Computed values

Formula; Space group; Case; measured; Functional; Remark; Result
SbI3; P63; -2.4% uniaxial strain along [11-20]; unstrained SbI3 (R-3): volume = 42.20 Å³/atom (diffraction); r2SCAN+D3(BJ); -; V/N 43 A^3/atom
InB7N8; Imm2; -; -; MACE-MPA-0 (machine-learned potential); doubtful: it includes the strain energy of another functional's geometry; formation energy from the elements -0.5 eV atom⁻¹
NbSSe; -; nanosheet, ε_biax = +3% in plane; -; SevenNet-0 (machine-learned potential); -; "strain energy 20.30 meV per atom; average in-plane stress (tensile positive) 3.128 N/m"
Si2GeSn; P3m1; -2.25% [1-100] uniaxial strain; -; GFN1-xTB (tight binding); without LO-TO splitting; top zone-centre optical mode 449 1/cm
MgZn3O4; P3m1; -0.8% biaxial strain in the (0001) plane; -; PET-OMat-S (machine-learned potential); -; V/N 12 A^3/atom
indium(I) chloride; Cmcm; -; -; HSE06@PBE; -; computed minimum direct band gap 1.789 eV
SiTeO4; Cmmm; -; -; DFT-PBE; without LO-TO splitting; top zone-centre optical mode 730 1/cm
ScGaN2; R-3m; -; -; rev-vdW-DF2; -; "direction-averaged hole mass m_h (harmonic mean) 0.624 m₀; Hill shear modulus 97.43 GPa; Young's modulus (Voigt–Reuss–Hill average) 252.2 GPa; elastic constant C11 406.2 GPa; elastic constant C12 125.4 GPa"
silicon carbide; Cm; -; SiC (β, cubic, F-43m): formation enthalpy = -65.3 kJ/mol, or -0.338 eV/atom (298 K); PET-MAD-S 1.6 (machine-learned potential); -; formation energy from the elements 0.3 eV atom⁻¹
Mg3SnO4; Cm; in the Mg3ZnO4 lattice; -; DFT (LDA); -; electron band mass 1.31 m₀
CrTi2VC4; C2/m; -; -; DFT-PBEsol; -; computed electronic band gap 0.0 eV
Al4N3F3; C2; under biaxial strain of +2% in the (001) plane, other dimensions fixed; -; DFT-PBEsol; -; electron band mass 0.32 m₀
Cd3Se2Te; P-3m1; -; -; MS2; doubtful: it includes the strain energy of another functional's geometry; formation energy from the elements -0.4 eV atom⁻¹
Sn4Ge3Si3; Imm2; +1.5% [001] uniaxial strain; -; GFN1-xTB (tight binding); -; V/N 27 A^3/atom
W4S3O5; -; nanosheet; -; PET-OMat-S (machine-learned potential); without LO-TO splitting; top zone-centre optical mode 607 1/cm
GaInAsSb; C2/m; 4 GPa; -; DFT-PBEsol; -; "lattice parameter a 5.849 Å; length of lattice vector b 5.537 Å; c 5.960 Å; volumetric mass density 7.444 g/cm^3; average nearest-neighbour interatomic distance 2.769 Å; minimum first-shell distance around Ga 2.769 Å"
HfP2S6; Fdd2; -1% (001) biaxial strain; -; DFT-r2SCAN; -; "longest center-to-vertex distance in the S coordination polyhedron 2.031 Å; out-of-plane strain ε_⊥ for the (001) orientation 0.385 %"
RuSi2; Fm-3m; -; -; DFT-r2SCAN; -; density of states within about 0.2 eV of the Fermi energy 0.731 states/eV per atom
magnesium silicon nitride; P3m1; -; MgSiN2 (wurtzite-type superstructure, orthorhombic, Pna21): band gap = 5.6 eV (powder, X-ray absorption and emission spectroscopy); DFT-HSE06; -; computed electronic band gap 2.9 eV
ErNbC2; R-3m; -; -; PET-OMat-S (machine-learned potential); -; formation energy from the elements -0.5 eV atom⁻¹
TiIr3Si3Ge; Pm; -; -; DFT-PBE; -; formation energy from the elements -0.6 eV atom⁻¹
CsCd4P3; R-3m; -; -; DFT-r2SCAN; -; bulk modulus B 44 GPa
MgGe2SiO5; P3m1; -; -; r2SCAN+rVV10; -; V/N 13 A^3/atom
indium monoselenide; -; nanosheet, ε_biax = +4.8% in plane; -; vdW-DF-C09; -; "strain energy 32.34 meV per atom; average in-plane stress (tensile positive) 2.759 N/m"